Simulation summary

| Compound | Symmetry | System | Method | Remark | Result | measured |
|---|---|---|---|---|---|---|
| MgPbSeTe | Pmn21, #31 | - | HSE06 | - | computed band gap 1.60 eV | - |
| Nb3Ni2 | P63/mmc | - | HSE06 | - | density of states within about 0.2 eV of the Fermi level 0.731 states/eV per atom | - |
| TiHf2TaO8 (titanium hafnium tantalum oxide) | C222, #21 | - | r2SCAN+D3(BJ) | not the ground state; doubtful: it includes the strain energy of another functional's geometry | formation energy -3.45 eV/atom | - |
| Pd3Co2In2 intermetallic | C2/m, #12 | -1.5% biaxial strain in the (100) plane | PBEsol | - | volume 14.7 Å³/atom | - |
| V6MnCo intermetallic | Cmmm, #65 | at 5 GPa | r2SCAN+rVV10 | - | volume 11.9 Å³/atom | - |
| MnPt3Ni12 | P4/mmm | on the lattice of MnCo3Ni12 | PBEsol | - | net magnetic moment 0.61 μB/atom | - |
| Ta3WTi2C6 (tantalum tungsten titanium carbide) | P-3m1, #164 | - | HSE06 | - | elastic constant C33 604.4 GPa; elastic constant C44 245.3 GPa; Poisson's ratio (Hill average) 0.220; longitudinal speed of sound in a polycrystal 7.362 km/s; transverse speed of sound in a polycrystal 4.411 km/s; elastic Debye temperature 662.6 K | - |
| AlBr6Sb | C2/m, #12 | - | r2SCAN+rVV10 | - | mean electron effective mass 2.29 m_e | - |
| Pd2AuTe6 (palladium gold telluride) | P-31m, #162 | - | PBEsol+DMFT | - | largest lasting moment of a d shell in the paramagnet 0.035 μB; largest instantaneous moment of a d shell 0.811 μB; mass enhancement of the quasiparticles 1.015 | - |
| Nb3Ta2W3 intermetallic | Immm, #71 | - | HISS | - | computed band gap 0.00 eV | - |
| Al2SSe2 | I41md, #109 | at 2 GPa | TM | - | mean electron effective mass 0.37 m_e | - |
| 3R-MoSe2 | - | -2% uniaxial strain along [0001] | PBEsol+DMFT | - | computed band gap 0.89 eV | MoSe2 (3-layer polytype, R3m): optical gap = 1.51 eV (nanostructure, 2 layers, photoluminescence) |
| Ta8Nb2Pd intermetallic | C2/m, #12 | -1.6% uniaxial strain along [010] | EV93 | - | density of states within about 0.4 eV of the Fermi level 0.961 states/eV per atom | - |
| HfTaSe4 (hafnium tantalum selenide) | P-3m1, #164 | +1.5% biaxial strain in the (0001) plane | HSE06+D3(BJ) | - | density of states within about 0.2 eV of the Fermi level 0.322 states/eV per atom | - |
| Co2NiGe3 (cobalt nickel germanide) | P4/mmm, #123 | - | LDA | - | density of states within about 0.2 eV of the Fermi level 0.797 states/eV per atom; spin polarisation near the Fermi level -33.56 %; largest spin moment on one atom 0.429 μB | - |
| CS2 | P42/mnm | - | LDA+SOC | - | mean electron effective mass 1.51 m_e | - |
| CaF6S | C2/m, #12 | - | PBEsol | - | onset of strong absorption (10 per μm) 4.078 eV; reflectance at 589 nm 7.976 %; refractive index at 589 nm 1.787; extinction coefficient at 589 nm 0.000; refractive index at 193 nm 1.990; extinction coefficient at 193 nm 0.185 | - |
| Zr5Tl intermetallic | Cmmm, #65 | +2.4% biaxial strain in the (010) plane, other dimensions held | OFR2 | - | density of states within about 0.2 eV of the Fermi level 1.266 states/eV per atom | - |
| VIrSe4 (vanadium iridium selenide) | C2/m, #12 | - | N12 | - | net magnetic moment 0.14 μB/atom | - |
| Ta2W9Mo | P-3m1 | +1.6% biaxial strain in the (11-20) plane | EAM (force field) | - | energy relative to the unstrained cell 12.22 meV/atom; mean in-plane stress, positive in tension 7.347 GPa | - |
| SrCa3SiGe | P1 | - | MACE-MPA-0+D3(BJ) (machine-learned potential) | - | shear modulus (Hill average) 22.66 GPa; Young's modulus (Hill average) 56.86 GPa; highest zone-centre vibration of the computed cell 261.5 cm⁻¹; energy relative to the Pm order 0.114 meV/atom; Poisson's ratio (Hill average) 0.255; longitudinal speed of sound in a polycrystal 4.723 km/s | - |
| Ag3AuS6 (silver gold sulfide) | P1, #1 | - | TM | - | computed band gap 0.00 eV | - |
| Sc3AlO (scandium aluminum oxide) | Pm-3m, #221 | - | AM05 | - | volume 16.4 Å³/atom | - |
| Au3Sn intermetallic | Pmmn, #59 | - | MACE-MPA-0 (machine-learned potential) | - | formation energy -0.06 eV/atom | - |